First-principles data

Q: What does HSE06 with spin-orbit coupling give for wurtz-stannite SnCdLi2S4?
A: The calculated band gap is 3.05 eV.
As measured, SnCdLi2S4 (Pmn21) has a band gap of 3.26 eV (powder, diffuse reflectance).

Q: What does HSE06 give for PdMnF6 (Fm-3m)?
A: The volume is 15.4 Å³/atom.

Q: What does r2SCAN+U give for Ni2BaSi2O8 (P-1)?
A: The formation energy is -2.30 eV/atom.

Task: estimate the r2SCAN+rVV10 result for CuPbTlO2 (P-1).
Answer: shear modulus 11 GPa and Young's modulus 28 GPa

Q: What does r2SCAN+rVV10 give for ordered PbZr0.5Ti0.5O3 (P4mm)?
A: The formation energy is -2.68 eV/atom.

Q: What does r²SCAN give for pyrite-type platinum dibismuthide (Pa-3)?
A: The density is 13.13 g/cm³, the energy above competing phases is 11 meV/atom, the cohesive energy is 3.68 eV/atom and the states at Fermi level is 0.277 per eV per atom.
Experiment gives PtBi2 (Pa-3) a density of 13.526 g/cm³ (pyrite, 298 K).

Task: estimate the PBE result for Ni3Y (R-3m).
Answer: bulk modulus 133 GPa

Task: estimate the r²SCAN result for UBN (Cmcm).
Answer: magnetic moment 0.00 μB/atom